First-principles data

layered perovskite Sr2MoO4 in I4/mmm | optB88-vdW | theoretical band gap E_g 0.0 eV [lab value: band gap = 0 eV (a metal, no gap)]
Ga4TeSeS2 in P3m1, +1.6% biaxial strain in the (0001) plane | r2SCAN+rVV10 | theoretical band gap E_g 0.8 eV